| crystal | symmetry | case | expt. | functional | remark | result |
|---|---|---|---|---|---|---|
| cubic MoNa<sub>2</sub>O<sub>4</sub> | Fd-3m | - | optical gap 4.57 eV (absorption edge from [F(R)hv]^2 plot, UV-Vis diffuse reflectance) | HSE06 | - | calculated least direct gap 6.01 eV |
| rhombohedral Mo<sub>6</sub>NaTe<sub>8</sub> | R-3 | - | - | r2SCAN | - | density 7.02 g/cm³; energy above competing phases 12 meV/atom; cohesive energy 3.91 eV/atom; states at Fermi level 0.39 per eV per atom |
| orthorhombic Ni<sub>2</sub>Zr<sub>3</sub>Sc | Fmm2 | wavelength: 633, thickness: 10 | - | PBEsol, for the best-conducting or the mean polarisation | - | energy of the lowest plasmon for the best-conducting or the mean polarisation 16.18 eV |
| rhombohedral AlGeTe | R-3m | - | - | r2SCAN+D4 | - | density-of-states mass of the electrons 0.13 mₑ; electrons' least distance to the next band, among the states near their edge 1.16 eV; electron mass in the lightest direction 0.07 mₑ; electron mass in the heaviest direction 0.63 mₑ; electrons' distance to the next band at their edge 1.21 eV; density-of-states mass of the holes 0.57 mₑ |
| aluminogermanate sodalite Al<sub>3</sub>Li<sub>4</sub>Ge<sub>3</sub>O<sub>12</sub>I | - | - | - | G0W0 from r2SCAN (with r2SCAN's spin-orbit coupling added) | - | calculated least direct gap by G0W0 with spin-orbit coupling 6.28 eV; calculated excess of the least direct gap over the band gap by G0W0 with spin-orbit coupling 0.00 eV |
| cubic Be<sub>3</sub>TaB | Pm-3m | - | - | r2SCAN | - | net magnetic moment 0.00 μB per atom |
| tetragonal PdSr<sub>2</sub>LiH<sub>6</sub> | P4/mmm | - | - | r2SCAN | - | net magnetic moment 0.00 μB per atom |
| Na2NiRuAs2 | P4/nmm | - | - | r2SCAN | - | spin polarisation of the current, negative for the minority spin 0.0 %; lowest plasma frequency of any direction 0.35 eV; highest plasma frequency of any direction 4.33 eV; resistivity times mean free path 17.3 10⁻¹⁶ Ω m²; resistivity times mean free path, along the best axis 11.7 10⁻¹⁶ Ω m²; resistivity times mean free path, along the worst axis 705.9 10⁻¹⁶ Ω m² |
| HoCu₃Cl₆ | Pmn2₁, No. 31 | spin polarization neglected | - | r2SCAN | - | formation energy -1.39 eV per atom |
| ScNb3In2C2 | P3m1 | - | - | r2SCAN | - | density 7.36 g/cm³; energy above competing phases 10 meV/atom; cohesive energy 6.01 eV/atom; states at Fermi level 0.24 per eV per atom |
| tetragonal KH<sub>4</sub>ClF<sub>4</sub> | P4/nbm | - | - | HSE06 | - | calculated band gap 7.57 eV |
| BaCr2As2 | I4/mmm | - | - | r2SCAN | - | density 5.75 g/cm³; energy above competing phases -62 meV/atom; cohesive energy 3.69 eV/atom; states at Fermi level 0.56 per eV per atom |
| tetragonal SnSrSb<sub>2</sub> | P4/mmm | - | - | r2SCAN+rVV10 | - | density 6.52 g/cm³; cohesive energy 3.23 eV/atom; states at Fermi level 0.519 per eV per atom |
| monoclinic Hf<sub>3</sub>SiO<sub>8</sub> | Cm | - | - | r2SCAN | without LO-TO splitting | highest zone-center phonon frequency 864 cm⁻¹ |
| KCuZrS3 | Cmcm | - | optical gap 1.4 eV (at an unstated temperature, by diffuse reflectance, on a powder) | HSE06 | - | calculated least direct gap 1.52 eV |
| monoclinic Ni<sub>2</sub>CsSb<sub>2</sub> | C2/m | non-spin-polarized | - | r2SCAN | - | formation energy -0.31 eV per atom |
| hexagonal PdTh<sub>2</sub>RbAs<sub>3</sub> | P-6m2 | - | - | r2SCAN+rVV10 | - | formation energy -1.20 eV per atom |
| antifluorite Be<sub>2</sub>B | - | - | - | r2SCAN, from the optical spectrum | - | plasma energy of the free electrons 9.21 eV |
| tetragonal HgLiCsS<sub>2</sub> | I-4m2 | - | - | r2SCAN+rVV10 | - | formation energy -1.06 eV per atom |
| cubic VNa<sub>3</sub>O<sub>4</sub> | P-43m | temperature: 300 | - | r2SCAN | - | lattice thermal conductivity in its best direction at 300 K by the Boltzmann equation in r2SCAN 6.83 W/(m K); lattice thermal conductivity in its worst direction at 300 K by the Boltzmann equation in r2SCAN 6.83 W/(m K); ratio of the best direction's lattice thermal conductivity to the worst's at 300 K by the Boltzmann equation in r2SCAN 1.00; mean lattice thermal conductivity with one isotope of each element at 300 K by the Boltzmann equation in r2SCAN 6.83 W/(m K); mean width of the phonons, as a share of their frequency, at 300 K by the Boltzmann equation in r2SCAN 2.0 %; share of the lattice thermal conductivity that is tunnelling between modes at 300 K by the Boltzmann equation in r2SCAN 5 % |
| orthorhombic TcVLaB<sub>6</sub> | Imm2 | - | - | r2SCAN | - | bulk modulus 233 GPa; shear modulus 177 GPa; Young's modulus 424 GPa |
| monoclinic Fe<sub>7</sub>N | C2/m | - | - | r2SCAN | - | largest atomic moment 2.91 μB; magnetisation 2.42 T; size of the spin polarisation at Fermi level 23 %; lead of parallel spins over the best other order 111 meV per magnetic atom |
| cubic PaS | Fm-3m | - | - | PBEsol | - | volume 20.2 Å³ per atom |
| orthorhombic SnCs<sub>2</sub>P<sub>2</sub> | Ibam | - | - | r2SCAN | - | electronic permittivity 5.33 |
| trigonal TlKC<sub>4</sub> | P-3m1 | - | - | r2SCAN+rVV10 | - | width of the hyperbolic range of photon energy 0.50 eV; chroma C* 13; lightness L* 69; redness a* -13; yellowness b* -1; least plasma energy over polarisations 0.39 eV |
| triclinic TaLi<sub>2</sub>SbO<sub>6</sub> | P-1 | - | - | r2SCAN | - | net magnetic moment 0.00 μB per atom |
| tetragonal MnLiO<sub>2</sub> | I4<sub>1</sub>/amd | - | MnLiO2 (orthorhombic, Pmmn): density 4.2 g/cm³ | r2SCAN+U | - | density 4.38 g/cm³; energy above competing phases 27 meV/atom; states at Fermi level 0.14 per eV per atom |
| RbIn2AsF6 | F-43m | - | - | r2SCAN+rVV10 | - | formation energy -2.10 eV per atom |
| orthorhombic Pd<sub>2</sub>TlS<sub>3</sub> | Pmm2 | - | - | r2SCAN | - | volume 22.0 Å³ per atom |
| KLaTe2 | I41/amd | - | - | r2SCAN+rVV10 | - | density 4.83 g/cm³; cohesive energy 4.22 eV/atom |
| cubic AgNa<sub>3</sub>Br<sub>4</sub> | Pm-3m | - | - | r2SCAN+rVV10 | - | formation energy -1.45 eV per atom |
| tetragonal NaHF<sub>2</sub> | I4/mcm | - | - | HSE06 | - | calculated least direct gap 9.49 eV |